Calculated properties

When MoCo2Al in Fm-3m is calculated with LDA, the lattice parameter a is 5.763 Å, the density ρ is 8.358 g/cm3, the ⟨dNN⟩ is 2.495 Å, the shortest Al nearest-neighbour distance is 2.495 Å and the maximum first-shell Al–neighbour separation r_max is 2.495 Å. When Cd3Zn3S5Se in Cm is calculated with PBEsol, the lattice parameter a is 19.69 Å, the cell length b is 3.969 Å, the c-axis length is 6.909 Å, the density ρ is 4.787 g/cm3, the ⟨dNN⟩ is 2.380 Å and the conventional unit cell angle β is 96.79 deg. When Cu3Ge in P-6m2 ((0001) in-plane biaxial strain of -0.75%) is calculated with PBEsol, the lattice parameter a is 2.671 Å, the c-axis length is 8.247 Å, the density ρ is 8.582 g/cm3, the ⟨dNN⟩ is 2.548 Å, the shortest Cu nearest-neighbour distance is 2.522 Å and the maximum first-shell Cu–neighbour separation r_max is 2.671 Å. We ran r2SCAN on ordered ScIn0.5Al0.5O3 in R3 (under an applied pressure of 4 GPa) and found that its lattice parameter a is 5.208 Å, its c-axis length is 13.88 Å, its density ρ is 5.009 g/cm3, its ⟨dNN⟩ is 1.966 Å, its shortest O nearest-neighbour distance is 1.894 Å and its maximum first-shell O–neighbour separation r_max is 2.266 Å. When monoclinic NiP2 ((100) in-plane biaxial strain of +1.6%) is calculated with PBEsol, the lattice parameter a is 6.251 Å, the cell length b is 5.655 Å, the c-axis length is 5.667 Å, the density ρ is 4.619 g/cm3, the ⟨dNN⟩ is 2.210 Å and the shortest P nearest-neighbour distance is 2.210 Å. As measured, NiP2 (C2/c) has a = 6.374, b = 5.616, c = 5.629 Å (single crystal, 100 K, single-crystal X-ray diffraction, on the paper's own axes). As measured, unstrained NiP2 (C2/c) has a density of 4.576 g/cm³ (x-ray). When GaS in R-3m (uniaxially strained by -2% along [1-100]) is calculated with PBE+D3(BJ), the lattice parameter a is 3.568 Å, the c-axis length is 23.16 Å, the density ρ is 3.921 g/cm3, the ⟨dNN⟩ is 2.342 Å, the shortest S nearest-neighbour distance is 2.342 Å and the maximum first-shell S–neighbour separation r_max is 2.355 Å. Experiment gives unstrained GaS (3-layer polytype, R-3m) a = 3.605, c = 23.45 Å (powder X-ray diffraction). Experiment gives unstrained GaS (hexagonal (lamellar), P63/mmc) a density of 3.86 g/cm³. When Ga2AlAs3 in Imm2 ((001) in-plane biaxial strain of -0.8%) is calculated with PBEsol, the lattice parameter a is 3.995 Å, the cell length b is 11.97 Å, the c-axis length is 5.724 Å, the density ρ is 4.745 g/cm3, the ⟨dNN⟩ is 2.454 Å and the shortest Al nearest-neighbour distance is 2.452 Å. We ran r2SCAN on Au2CuInSn4 in P2/m (uniaxially strained by +1.5% along [100]) and found that its lattice parameter a is 5.589 Å, its cell length b is 4.318 Å, its c-axis length is 7.916 Å, its density ρ is 9.177 g/cm3, its ⟨dNN⟩ is 2.762 Å and its shortest In nearest-neighbour distance is 2.795 Å.